Computed values

crystal, space group, case, method, result, observed
C2H7N3O2, P-1, at 3 GPa, r2SCAN+D3(BJ), a 4.066 Å; lattice parameter b 6.169 Å; ρ 1.793 g/cm³; mean NN distance 1.124 Å; min. N–1NN distance 1.027 Å; longest N–neighbour distance in the first coordination sphere 1.446 Å, "C2H7N3O2 (P-1): a = 4.345, b = 6.295, c = 8.543 Å (single crystal, 293 K, single-crystal X-ray diffraction, on the paper's own axes)"
BiNa2LaS4, P-1, -, r2SCAN, a 8.198 Å; lattice parameter b 8.257 Å; c 9.177 Å; ρ 4.404 g/cm³; mean NN distance 2.860 Å; min. Na–1NN distance 2.900 Å, -
InZr3N2, P63/mmc, at 12 gigapascals, r2SCAN, a 3.193 Å; c 19.96 Å; ρ 7.849 g/cm³; mean NN distance 2.380 Å; min. Zr–1NN distance 2.249 Å; longest Zr–neighbour distance in the first coordination sphere 2.255 Å, -
C3H9ClSi, P21/m, "biaxial ε∥ = +3%, (100) plane", HSE06+D3, a 6.183 Å; lattice parameter b 7.850 Å; c 6.757 Å; ρ 1.101 g/cm³; mean NN distance 1.218 Å; min. Cl–1NN distance 2.099 Å, "C3H9ClSi (P21/m): a = 6.292, b = 7.735, c = 6.745 Å (single crystal, 157 K, single-crystal X-ray diffraction, on the paper's own axes)"
Zn2Sr3P4, C2/m, -, PBEsol, a 15.61 Å; lattice parameter b 4.150 Å; c 6.675 Å; ρ 4.308 g/cm³; mean NN distance 2.605 Å; conventional-cell β 112.7 °, -
C4H9NO4Se, Pc, at 3 gigapascals, HSE06+D3, a 6.583 Å; lattice parameter b 4.725 Å; c 11.76 Å; ρ 2.168 g/cm³; mean NN distance 1.151 Å; min. O–1NN distance 1.038 Å, -
SnInPd3Ni3, Pm, "biaxial ε∥ = -1%, (010) plane", r2SCAN, a 5.435 Å; lattice parameter b 4.431 Å; c 5.459 Å; ρ 10.60 g/cm³; mean NN distance 2.634 Å; min. In–1NN distance 2.660 Å, -
Ni2Cu, P-3m1, -, PBEsol, a 2.465 Å; c 6.073 Å; ρ 9.400 g/cm³; mean NN distance 2.447 Å; min. Ni–1NN distance 2.437 Å; longest Ni–neighbour distance in the first coordination sphere 2.493 Å, -